First-principles data

Formula & Symmetry & System & measured & Method & Volume [Å³/atom] \\
\hline
V2HfCN2 & P3m1 & - & - & SevenNet-l3i5 (machine-learned potential) & 9.9 \\
VMoN$_{2}$ & P6$_{3}$/mmc & - & - & DFT-PBEsol & 9.1 \\
CdZn3S4 & P-43m & - & - & MACE-MPA-0+D3(BJ) (machine-learned potential) & 20.8 \\
A15 Nb$_{3}$Au & - & -1% strain applied along the [111] axis & unstrained Nb3Au (Pm-3n): volume 17.56 Å³/atom (diffraction) & DFT-PBEsol & 17.2 \\
W2O3Te3 & Cmm2 & at 4 GPa & - & DFT-PBEsol & 23.6 \\
cubic HfO2 & Fm-3m & - & volume 11.15 Å³/atom (diffraction) & PW91 & 11.0 \\
TiRuO$_{4}$ & Cmmm & -1.5% (100) biaxial strain & - & DFT-PBE & 10.5 \\
Eu3MnAg5 & R-3 & - & - & PBE+U & 25.4 \\